Calculated properties

[vdW-DF3-opt1] NiMgN [P4/mmm, #123]: second-order elastic constant C33 = 599.5 GPa, second-order elastic constant C44 = 47.35 GPa, νH = 0.276, polycrystalline longitudinal sound velocity = 7.104 km s⁻¹, S-wave velocity of the polycrystalline material = 3.950 km s⁻¹, θD from elastic constants = 582.0 K
[rVV10] NbMn2Te6 [C2/m], -1.6% biaxial strain in the (010) plane: magnetic moment = 0.44 μB per atom
[DFT (r2SCAN)] AlGaHg₂Cl₄ [Cm, #8]: mean atomic volume = 29.4 Å3/atom
[r²SCAN+D3(BJ)] CClN [Pmmn, #59], at 1.5 GPa: wavenumber of the lowest-lying optical phonon at the Brillouin zone centre (negative if imaginary) = 84.70 cm-1
[r²SCAN+D3(BJ)] ZrSeS₄ [P2/m, #10]: directionally averaged hole effective mass (harmonic mean) = 0.223 m0, isotropic shear modulus μ (Hill approximation) = 24.22 GPa, aggregate Young's modulus Y (VRH) = 59.58 GPa, νH = 0.230
[PET-OMAD-S (machine-learned potential)] NaCs₂SbF₆ [Fm-3m, #225]: mean atomic volume = 18.7 Å3/atom
[vdW-DF3-opt1] GaAl₄N₅ [I-4, #82] (remark: doubtful): electron effective mass m* = 0.38 m0
[r²SCAN+rVV10] Cd₂SeTe [Amm2, #38] (remark: doubtful: two programs disagree under rev-vdW-DF2): mean atomic volume = 27.7 Å3/atom
[DFT (LDA)] AlBi2Se4 [R-3m], on the lattice of InBi2Se4: N(E) within ~0.2 eV of EF = 0.534 states/eV per atom
[DFT (r2SCAN)] TiZr₃Se₈ [Cmmm, #65], uniaxial [010] strain of +1.5%: mean atomic volume = 26.0 Å3/atom
[PET-MAD-S 1.6+D3(BJ) (machine-learned potential)] KSbF₆ [Fm-3m, #225], uniaxial [001] strain of +1%: strain energy = 0.374 meV atom⁻¹, uniaxial tensile stress (negative in compression) = 0.513 GPa
[TASK] AlBN2 [R3m], on the lattice of GaBN2 (remark: doubtful): directionally averaged hole effective mass (harmonic mean) = 0.623 m0
[HSE12] CuSnO2 [C2/m], -4.5% biaxial strain in the (010) plane: maximum atom-resolved spin moment = 0.734 μ_B
[DFT (PBEsol)] AuBe5-type Ni₅U, (111) biaxial strain, ε = +4.5%: strain energy = 48.92 meV atom⁻¹, average in-plane stress (tensile positive) = 13.09 GPa
[DFT (r2SCAN)] CdK₂GeO₄ [I-4, #82]: theoretical smallest valence-to-conduction band gap at the same k-point = 3.002 eV
[hybrid DFT (HSE06)] ZnAuCo₂Ba₄ [P-6m2, #187]: N(E) within ~0.2 eV of EF = 0.782 states/eV per atom, spin polarization P close to the Fermi level = -21.73 %, maximum atom-resolved spin moment = 2.257 μ_B
[LAK] Y2ScInN4 [C2] (remark: doubtful: it includes the strain energy of another functional's geometry): enthalpy of formation = -1.41 eV atom⁻¹
[DFT (r2SCAN)] NiCa₂AsO₆ [I4/m, #87]: theoretical k-mesh bandgap (can be wider than the actual bandgap, values under 0.1 eV given as 0) = 0.00 eV
[DFT (r2SCAN)] CrW₄NbN₆ [P-6m2, #187], spin-polarized, FM: theoretical E_gap = 0.00 eV
[PET-MAD-S 1.6 (machine-learned potential)] BaSrAu2S2H2 [P4mm]: wavenumber of the lowest-lying optical phonon at the Brillouin zone centre (negative if imaginary) = -83.82 cm-1
[DFT (r2SCAN)] Zn₅Be₂S₇ [R3m, #160]: directionally averaged hole effective mass (harmonic mean) = 0.564 m0, isotropic shear modulus μ (Hill approximation) = 39.98 GPa, aggregate Young's modulus Y (VRH) = 103.2 GPa, second-order elastic constant C11 = 134.6 GPa, second-order elastic constant C12 = 58.53 GPa
[rVV10] C₄H₃BrN₂ [P2₁/c, #14]: enthalpy of formation = -0.01 eV atom⁻¹
[EAM (force field)] FePd₃Co₂ [Pmm2, #25]: wavenumber of the lowest-lying optical phonon at the Brillouin zone centre (negative if imaginary) = 63.86 cm-1
[GW (G₀W₀@PBE)] InCd₂NaSe₄ [I-42m, #121]: theoretical smallest valence-to-conduction band gap at the same k-point = 1.905 eV
[SCAN+rVV10] CrVB₂ [Amm2, #38], +2.25% biaxial (001) strain at constant perpendicular cell length: N(E) within ~0.2 eV of EF = 0.539 states/eV per atom, mean carrier speed at the Fermi energy = 3.533 10⁵ m/s
[r²SCAN+rVV10] GaSnAgF₆ [P3, #143], +1.5% biaxial (0001) strain at constant perpendicular cell length: mean distance to the closest neighbouring atom = 2.030 Å, smallest first-neighbour distance of tin = 2.367 Å, longest Sn bond length in the first coordination shell = 2.482 Å
[hybrid DFT (HSE06)] SrCaF4 [P4/mmm], -1% biaxial strain in the (001) plane: theoretical smallest valence-to-conduction band gap at the same k-point = 9.110 eV, strain energy = 1.488 meV atom⁻¹, average in-plane stress (tensile positive) = -1.598 GPa
[DFT (PBEsol)] Cu₃Ag₅ [P2/m, #10]: N(E) within ~0.2 eV of EF = 0.306 states/eV per atom
[PET-OMat-S (machine-learned potential)] Al₆NiRu₃ [Amm2, #38] (remark: without LO-TO splitting): ω_max(Γ) = 403 cm-1
[DFT (r2SCAN)] BaMg2Si2O7 [C2/c], -1% uniaxial strain along [100]: wavenumber of the lowest-lying optical phonon at the Brillouin zone centre (negative if imaginary) = 54.80 cm-1, average ε∞ = 2.751, long-wavelength index of refraction (isotropic average) = 1.659
[rSCAN] kotulskite (PdTe) [P6₃/mmc, #194]: mean atomic volume = 21.8 Å3/atom; vs experiment: volume = 21.17 Å³/atom (diffraction)
[hybrid DFT (HSE06)] HgCd₄S₄Te [Cm, #8], (001) biaxial strain, ε = -1.6%: mean atomic volume = 27.0 Å3/atom